Calculated properties

ScB3N4 (space group Pm) by rev-vdW-DF2 -> mass density 3.384 g cm⁻³, average nearest-neighbour interatomic distance 1.561 Å, a-axis length 4.464 Å, unit-cell edge length b 2.652 Å, c-axis lattice parameter 5.529 Å, β (conventional cell) 90.53 deg
Co2IrTiSi4 (space group Pm), at 8 GPa by PET-OMAD-S (machine-learned potential) -> mean atomic volume 11.8 Å3/atom
GaAs, -0.8% uniaxial deformation along [110] by GFN1-xTB (tight binding) (remark: without LO-TO splitting) -> highest Γ-point phonon frequency 216 1/cm [lab value: unstrained GaAs (F-43m): highest zone-centre phonon 269.1 cm⁻¹ (polycrystal, 295 K, micro-Raman)]
Nb by DFT-LDA -> near-Fermi-level density of states (DOS, window half-width ≈ 0.2 eV) 1.538 states/eV per atom, mean magnitude of the group velocity on the Fermi surface 5.541 10⁵ m/s
Li2MoFe3O8 (space group Cmc21) by PBE+U -> a-axis length 5.974 Å, unit-cell edge length b 10.35 Å, c-axis lattice parameter 9.696 Å
YInSc2N4 (space group P2/m) by PET-MAD-S 1.6 (machine-learned potential) (remark: without LO-TO splitting) -> highest Γ-point phonon frequency 621 1/cm
cubic GeTiO3 by LAK -> mean atomic volume 11.9 Å3/atom
Rb3NbSe4 (space group I-42m) by revTPSS -> me* 1.31 m_e
Mg2AsH (space group R-3m), at 10 GPa by DFT (PBEsol) -> a-axis length 4.584 Å, c-axis lattice parameter 9.102 Å, mass density 3.745 g cm⁻³, average nearest-neighbour interatomic distance 2.146 Å, average nearest-neighbor distance at the 2-coordinate H site 2.017 Å
AlBN2 (space group P3m1), under biaxial strain of -3% in the (0001) plane by HSE06@PBE -> theoretical band gap 4.39 eV
CrGe2S3 (space group Immm) by DFT (PBEsol) -> a-axis length 3.674 Å, unit-cell edge length b 5.227 Å, c-axis lattice parameter 11.07 Å, mass density 4.585 g cm⁻³, average nearest-neighbour interatomic distance 2.546 Å, smallest first-neighbour distance of germanium 2.603 Å
ZrCr3CN3 (space group P3m1) by DFT (PBEsol) -> mean atomic volume 9.0 Å3/atom